Computed values

PBEsol gives Zr3Rh2PdAl3 [P-62m] a cell volume per atom of 17.0 Å³/atom.
LDA gives Au1 Mg1 Pd1 Pt1 [Pmmm] a cell volume per atom of 15.1 Å³/atom.
PBEsol predicts that Hg1 Mg3 Mn2 Se6 [P3m1] (remark: not the ground state) has a cell volume per atom of 26.0 Å³/atom.
PET-OMAD-S (machine-learned potential) predicts that Cd2 Hg1 Mg1 Se4 [I-42m] has a cell volume per atom of 27.8 Å³/atom.
PET-OMat-S (machine-learned potential) predicts that Mo3 Nb1 Ti2 [Pm] has a cell volume per atom of 16.3 Å³/atom.
PBEsol gives Au2 Cd1 I4 [P-42m] a cell volume per atom of 35.2 Å³/atom.
r²SCAN gives F2 Ra2 Se1 [I4/mmm] a cell volume per atom of 26.6 Å³/atom.
r²SCAN predicts that Cd1 Hg1 Se2 [P3m1] (3 + 3 superlattice) has a cell volume per atom of 29.2 Å³/atom.
r²SCAN-L gives Mg1 O4 Sc2 [R3m] a cell volume per atom of 12.1 Å³/atom.
HSE06 gives Ni1 O1 [Cmcm] a cell volume per atom of 9.2 Å³/atom. In experiments on Ni1 O1 (Fm-3m), the volume is 9.08 Å³/atom (diffraction).
GAM predicts that Ag5 Li1 [Pmmm] (remark: doubtful: it relaxed to a cell whose proportions differ from the given one's by over 8%) has a cell volume per atom of 19.1 Å³/atom.
rVV10 gives Ge1 S2 Se2 Sn1 [Cm] a cell volume per atom of 23.7 Å³/atom.
vdW-DF3-opt1 predicts that Hg2 S3 Te2 Zn3 [R3m] has a cell volume per atom of 25.2 Å³/atom.
B1WC gives Cd2 Pb1 Se4 Zn1 [I-42m] a cell volume per atom of 28.6 Å³/atom.
r²SCAN gives Ag1 Cu1 Mg6 [I4/mmm] a cell volume per atom of 19.5 Å³/atom.
OFR2 gives Mo2 N5 Ta1 W2 [P3m1] a cell volume per atom of 10.3 Å³/atom.
MACE-MPA-0 (machine-learned potential) gives Ag1 Bi1 Ca1 Sr1 [F-43m] a cell volume per atom of 30.7 Å³/atom.
r²SCAN+D3(BJ)-ATM predicts that As4 Hg2 Si1 Sn1 [I-4] has a cell volume per atom of 25.9 Å³/atom.
r²SCAN+D3(BJ) predicts that CdBr2 [P3m1] has a cell volume per atom of 29.0 Å³/atom.
r²SCAN gives CaGeSe2 [Pm] a cell volume per atom of 25.5 Å³/atom.
r²SCAN predicts that InAl2AsSb2 [Cm] has a cell volume per atom of 29.0 Å³/atom.
optPBE-vdW gives Hf1 N4 Ti3 [Pmmm] a cell volume per atom of 10.3 Å³/atom.
HISS gives Fe1 Ir4 [I4/m] (remark: not the ground state) a cell volume per atom of 13.7 Å³/atom.
PET-OMat-S (machine-learned potential) predicts that As2 In5 N3 [R3m] has a cell volume per atom of 20.8 Å³/atom.